Simulation summary

Experiment gives Ag3AsO4 (P-43n) a volume of 14.31 Å³/atom (diffraction). At the DFT-r2SCAN level, monoclinic silver(I) arsenate in C2/c, No. 15 shows an average volume per atom of 14.7 Å^3/atom.
According to DFT-PBEsol, orthorhombic SrMg2Li6 in Immm, No. 71 has a ΔHf of 0.06 eV/atom.
According to DFT-r2SCAN, TiVO4 in Cmmm has a density of states within about 0.4 eV of the Fermi energy of 0.381 states/eV per atom, a spin polarisation near the Fermi level of 99.49 % and a maximum atom-resolved spin moment of 1.015 Bohr magnetons.
At the HSE12s level, La3Y2LuO9 in P3m1 (-2.25% biaxial strain in the (10-10) plane, other dimensions held) shows a theoretical minimum vertical band gap of 5.261 eV.